olivine-type Cd2GeO4 [Pnma] | RPBE | lattice constant a: 11.560 Å | lattice constant b: 6.764 Å | lattice constant c: 5.330 Å [experimental value: a = 11.12, b = 6.57, c = 5.19 Å (diffraction, on the paper's own axes)]
penroseite (NiSe$_2$) | PBE+U | volume: 20 Å³ per atom [experimental value: volume 17.67 Å³/atom (diffraction)]
PbFe12O19 [P63/mmc] | B3LYP | spin moment of Fe: 3.94 μB | spin moment of O: 0.42 μB
1T-HfTe2 [P-3m1] | revPBE (remark: it relaxed far from the starting structure) | calculated band gap: 0.0 eV
NaI [Fm-3m] | BLYP | elastic constant C33: 22.6 GPa | elastic constant C44: 7.3 GPa | elastic constant C66: 7.3 GPa [experimental value: C44 7.37 GPa (single crystal, 293 K, ultrasonic)]
zinc-blende GaP [F-43m] | revTPSS | longitudinal speed of sound: 6.05 km/s | transverse speed of sound: 3.54 km/s | Debye temperature: 424 K [experimental value: longitudinal speed of sound 6.3 km/s, transverse speed of sound 3.75 km/s, Debye temperature 446 K (sphalerite)]
EuIn$_2$As$_2$ [P6$_3$/mmc, #194] | r2SCAN+D4 | lattice constant a: 4.222 Å | lattice constant c: 17.812 Å [experimental value: a = 4.207, c = 17.889 Å (single crystal, single-crystal X-ray diffraction)]
YAu$_2$ [I4/mmm, #139] | revPBE | lattice constant a: 3.780 Å | lattice constant c: 9.128 Å [experimental value: a = 3.691, c = 8.959 Å (MoSi2 type)]
LiYF$_4$ [I4$_1$/a, #88] | LAK (remark: without LO-TO splitting) | highest zone-center phonon frequency: 500 cm⁻¹ [experimental value: highest zone-centre phonon 447 cm⁻¹ (Raman)]
Mg$_{10}$Si$_3$O$_{14}$(OH)$_4$ [Pnn2, #34] | HSE06+D3 | calculated least direct gap: 7.41 eV
YAl$_2$ [Fd$\bar{3}$m, #227] | rev-vdW-DF2 | bulk modulus: 82 GPa [experimental value: bulk modulus 80 GPa]
NaCl-type SrS | HSE06+D3 | formation energy: -2.5 eV per atom [experimental value: formation enthalpy -472.4 kJ/mol (298 K)]